Within r2SCAN, C54 TiGe₂ (Fddd) is found to have a zero point swelling of 0.52 % of volume, a volume at 300 K of 16.02 Å³/atom, a density at 300 K of 6.67 g/cm³, a static bulk modulus of 119 GPa, a bulk modulus at 0 K of 116 GPa and a bulk modulus at 300 K of 112 GPa. Measurements on it find a volume of 15.97 Å³/atom (diffraction) and a density of 6.69 g/cm³ (TiSi2 type, X-ray).
Holes in Ag3MoO3F3 (R3) was studied in r2SCAN + spin-orbit coupling, where its Seebeck coefficient at 300 K (doping 1e+18 per cm³) equals 713 μV/K, its Seebeck coefficient at 300 K (doping 1e+19 per cm³) equals 514 μV/K, its Seebeck coefficient at 300 K (doping 1e+20 per cm³) equals 317 μV/K and its Seebeck coefficient at 300 K (doping 1e+21 per cm³) equals 133 μV/K.
Ta4N5 (I4/m) (at 600 K) was studied in r2SCAN, where its cubic forces at classical thermal displacements percent of harmonic equals 19, its four phonon percent of heat carrying phonons scattering equals 14 and its tunnelling percent of conductivity equals 4.
Within HSE06 + spin-orbit coupling, rhombohedral cadmium zinc selenide (Cd₄ZnSe₅) (R3m) is found to have a undoped Seebeck coefficient (a, 900 K) of -588 μV/K and a undoped Seebeck coefficient (c, 900 K) of -756 μV/K.